CaYFeO4(111) surface [Cmc2_1, #36] / r2SCAN+U / surface formation energy: 1.19 J/m2
LaCu2P2 [I4/mmm, #139] / r2SCAN with the coupling to phonons / r2SCAN Sommerfeld coefficient: 5.08 mJ/(mol K²)
potassium cuprate(III) [P4/mbm, #127] / r2SCAN+U / elastic shear modulus: 29 GPa / Young's modulus: 74 GPa
RbTiTaO5 [Pnma, #62] / HSE06+D3 / volume: 14.2 Å^3/atom
NiAs-type MnSe [P63/mmc] / r2SCAN meta-GGA / volume: 19.7 Å^3/atom [measured: MnSe (P63mc): volume = 24.70 Å³/atom (diffraction)]
HfO(SeO3) [Pnma] / r2SCAN+D4 / min. optical phonon freq.: 27 cm⁻¹ / frequency of the highest optical mode at the Γ point (LO–TO splitting included): 976 cm⁻¹ / total hyperbolic bandwidth: 686 cm⁻¹ / frequency of the softest polar mode: 110 cm⁻¹
yttrium oxytelluride(105) surface [I4/mmm, #139] / r2SCAN meta-GGA / surface formation energy: 0.83 J/m2
zinc blende germanium carbide, temperature: 300 / Boltzmann equation in r2SCAN / r2SCAN direction-averaged lattice thermal conductivity κ_L at room temperature: 287.1 W/(m K) / worst-direction phonon thermal conductivity k_ph at room temperature (Boltzmann transport, r2SCAN): 287.06 W/(m K) / anisotropy factor κ_lat(max)/κ_lat(min) at room temperature from the BTE with the r2SCAN meta-GGA: 1.00 / average frequency-normalised phonon linewidth at room temperature (Boltzmann transport, r2SCAN): 0.10 % / off-diagonal fraction κ_OD/κ_L at room temperature (BTE, r2SCAN): 1.00 %
Nb3As2Te2 [P-3m1] / optB86b-vdW / volume: 21.3 Å^3/atom
L12 Fe3Ge / r2SCAN meta-GGA / formation enthalpy: -0.08 eV atom⁻¹
CuRhO2 [P6_3/mmc, #194] / Boltzmann equation in r2SCAN+U / coherence fraction κ_C/κ_L at room temperature (r2SCAN+U, BTE): 1.48 % / lattice thermal conductivity anisotropy κ_max/κ_min at room temperature (r2SCAN+U, BTE): 1.19 / r2SCAN+U BTE phonon thermal conductivity κ_ph in the direction of poorest heat conduction at room temperature: 64.07 W/(m K) / mean fractional linewidth ⟨Γ/ω⟩ at room temperature from the r2SCAN+U phonon Boltzmann equation: 0.58 % / r2SCAN+U direction-averaged lattice thermal conductivity κ_L at room temperature: 72.2 W/(m K)
BaSrSnS3 [P3m1, #156] / r2SCAN+rVV10 / B_0: 52 GPa
AlMoF6 [R-3, #148], temperature: 300 / Boltzmann equation in r2SCAN+U+rVV10 (remark: without scattering by spins) / average lattice thermal conductivity at room temperature (dispersion-corrected r2SCAN+U): 12.7 W/(m K) / r2SCAN+U BTE phonon thermal conductivity κ_ph in the direction of poorest heat conduction at room temperature: 11.32 W/(m K) / lattice thermal conductivity anisotropy κ_max/κ_min at room temperature (r2SCAN+U, BTE): 1.38
MgAlSbTe [Pna2_1, #33] / HSE06 hybrid DFT / formation enthalpy: -0.55 eV atom⁻¹
indium trifluoride [Pnma, #62] / r2SCAN meta-GGA / formation enthalpy: -2.78 eV atom⁻¹ [measured: InF3 (R-3c): formation enthalpy = -1189.9 kJ/mol (298 K)]
La2YGa3Al2O12 [I4_1/acd, #142] / r2SCAN meta-GGA / B_0: 169 GPa